Calculated properties

We ran HSE06 on Sn$_3$GeSi$_6$ (R3m) and found that its theoretical direct gap E$_g$,dir is 0.434 eV.
When BeZnSi$_2$As$_4$ (I-4) is calculated with HSE06, the theoretical direct gap E$_g$,dir is 1.773 eV and the hole conductivity effective mass (directional harmonic mean) is 0.224 m_0.
We ran PBEsol on Rb$_2$HgTe (Fm-3m) (on the lattice of K2HgTe) and found that its theoretical direct gap E$_g$,dir is 2.067 eV.
When ZnHgSe$_2$ (P3m1) is calculated with HSE06, the theoretical direct gap E$_g$,dir is 0.615 eV.
When GeAsSe (Pnna) (+2.25% uniaxial strain along [010]) is calculated with r2SCAN+D3(BJ), the theoretical direct gap E$_g$,dir is 1.938 eV.
We ran r²SCAN on MgPb$_3$SeTe$_3$ (R3m) and found that its theoretical direct gap E$_g$,dir is 1.321 eV.
We ran r2SCANh on In3Ga2P5 (Imm2) and found that its theoretical direct gap E$_g$,dir is 1.835 eV.
When CsTlTeSe4 (Cm) is calculated with r²SCAN, the theoretical direct gap E$_g$,dir is 1.207 eV.
We ran RS-DDH on ScInN$_2$ (P4/nmm) and found that its theoretical direct gap E$_g$,dir is 1.554 eV.
We ran HSE06 on CsAgC$_2$ (P4/mmm) and found that its theoretical direct gap E$_g$,dir is 3.412 eV.
When Ba$_2$Nb$_2$O$_7$ (C2/m) (+3% uniaxial strain along [010]) is calculated with GW (G₀W₀@PBEsol), the theoretical direct gap E$_g$,dir is 5.761 eV.
Experimentally, RbZn2BO3Br2 (R32) has an optical gap of 5.79 eV (UV absorption edge). When RbZn$_2$BO$_3$Br$_2$ (R32) is calculated with PBEsol0, the theoretical direct gap E$_g$,dir is 6.011 eV.
When Ag$_2$AlBS$_4$ (I-4) (-1.5% biaxial strain in the (001) plane) is calculated with r²SCAN, the theoretical direct gap E$_g$,dir is 2.782 eV.
We ran r²SCAN on Rb$_4$AuI$_3$ (Cmmm) (at 2 GPa) and found that its theoretical direct gap E$_g$,dir is 3.710 eV.
We ran HISS on GeSi$_3$ (C2/m) (on the lattice of SnSi3) and found that its theoretical direct gap E$_g$,dir is 1.597 eV.
We ran optPBE-vdW on nitrogen(IV) oxide (NO$_2$) (P-1) (at 8 GPa) and found that its theoretical direct gap E$_g$,dir is 1.898 eV.
Experiment gives B (amorphous) a smallest direct gap of 2.08 eV (298 K, onset of direct absorption, tentative assignment, 0.37 um film, optical absorption). When alpha-rhombohedral elemental boron (at 10 GPa) is calculated with MN15-L, the theoretical direct gap E$_g$,dir is 1.747 eV.
We ran HSE06 on CuGaSTe (I212121) (on the lattice of CuAlSTe) and found that its theoretical direct gap E$_g$,dir is 1.374 eV.
When BaCaBi$_2$O$_4$I$_2$ (Amm2) (+2% biaxial strain in the (001) plane) is calculated with PBEsol, the theoretical direct gap E$_g$,dir is 3.050 eV.
When Sc$_2$AlN$_3$ (Immm) is calculated with AM05, the theoretical direct gap E$_g$,dir is 1.512 eV.
We ran HSE06 on silver hexafluorotitanate (Ag$_2$TiF$_6$) (P-31m) and found that its theoretical direct gap E$_g$,dir is 4.721 eV.
When GaAlS3 (Cc) (+1.5% uniaxial strain along [001], other dimensions held) is calculated with SOGGA11-X, the theoretical direct gap E$_g$,dir is 5.209 eV.
We ran AM05 on Cd$_3$HgZn$_2$Te$_6$ (P3m1) (at 0.5 GPa) and found that its theoretical direct gap E$_g$,dir is 0.252 eV.
When Al$_2$PSb (Pmc2$_1$) is calculated with MVS, the theoretical direct gap E$_g$,dir is 1.512 eV.
When Rb4Li2BiSb (Amm2) (-1.5% uniaxial strain along [001]) is calculated with HSE06, the theoretical direct gap E$_g$,dir is 1.210 eV, the strain-induced change in total energy is 0.461 meV per atom and the uniaxial stress (tension positive) is -0.242 GPa.
When As2Te5 (Fdd2) is calculated with r²SCAN (remark: doubtful: it relaxed to a cell whose proportions differ from the given one's by over 8%), the theoretical direct gap E$_g$,dir is 1.263 eV.
When BN (hexagonal (h-BN), P63/mmc) is measured, the smallest direct gap is 6.4 eV (film, 300 K, photocurrent spectroscopy). We ran HISS on w-BN (P63mc) (+2.25% shear strain between [1-100] and [11-20]) and found that its theoretical direct gap E$_g$,dir is 10.83 eV, its strain-induced change in total energy is 4.091 meV per atom and its tangential stress is 10.10 GPa.
We ran mBEEF on Rb$_2$NaGaI$_4$ (P2/m) and found that its theoretical direct gap E$_g$,dir is 3.725 eV.
When H$_2$HgNCl (Pmma) is calculated with GW (G₀W₀@HSE06), the theoretical direct gap E$_g$,dir is 5.257 eV.
We ran evGW0@r2SCAN on Zr$_2$PtNiGe$_2$ (R3m) and found that its theoretical direct gap E$_g$,dir is 1.575 eV.
We ran DD-PBE0 on indium orthotantalate (InTaO$_4$) (Pnc2) and found that its theoretical direct gap E$_g$,dir is 5.606 eV.
When zirconium orthogermanate (ZrGeO$_4$) (I4$_1$/amd) (+0.5% biaxial strain in the (001) plane) is calculated with HSE06, the theoretical direct gap E$_g$,dir is 6.301 eV.